Simulation summary

With r2SCAN, we obtain for BaPdO3 [P63mc] a VB1–VB2 splitting of 0.00 eV.
With r2SCAN, we obtain for cubic Zr6Cu16Al7 [Fm-3m, #225] a compression modulus of 142 GPa.
With r2SCAN, we obtain for hexagonal Zr4GaSnN2 [P-6m2, #187] a wavelength of the reflectance dip of 660 nm and a dip reflectivity R_dip of 51 %.
Calculations on monoclinic InAl2As3 [Cc, #9] with r2SCAN+rVV10 yield a shear modulus of 38.7 GPa, a modulus of elasticity in tension of 98.4 GPa, a negative ratio of transverse to axial strain of 0.27, a theoretical density of 4.48 g/cm^3, an inverse volume compressibility of 71.4 GPa and an elastic anisotropy (universal index) of 0.59.
Calculations on orthorhombic EuPaIr2 [Pmmn, #59] with r2SCAN yield a plasma frequency of 2.87 eV, a root-mean-square Fermi velocity of 2.94 ×10⁵ m/s, an electrical resistivity times electron MFP of 19.7 ×10⁻¹⁶ Ω m², a minimum plasma frequency of 1.65 eV, a ħω_p (max) of 4.03 eV and a resistivity × MFP along the best axis of 11.3 ×10⁻¹⁶ Ω m².
Calculations on orthorhombic HfZrSi [Fmmm, #69] with r2SCAN yield a density of states at the Fermi level of 0.43 per eV per atom.
With r2SCAN+rVV10, we obtain for triclinic C8H3ClO3 [P-1, #2] a number of electrons in occupied 2p states per C atom of 2.5, a centroid of the occupied C 2p PDOS (E_VBM = 0) of -4.97 eV, a number of electrons in occupied 1s states per H atom of 0.7, a centroid of the occupied H 1s PDOS (E_VBM = 0) of -5.52 eV, a number of electrons in occupied 2p states per O atom of 4.5 and a centroid of the occupied O 2p PDOS (E_VBM = 0) of -3.83 eV.
Calculations on hexagonal HfN [P63/mmc, #194] with r2SCAN yield a volume per atom of 12 Å3/atom. Experiment gives HfN (Fm-3m) a volume of 11.53 Å³/atom (diffraction).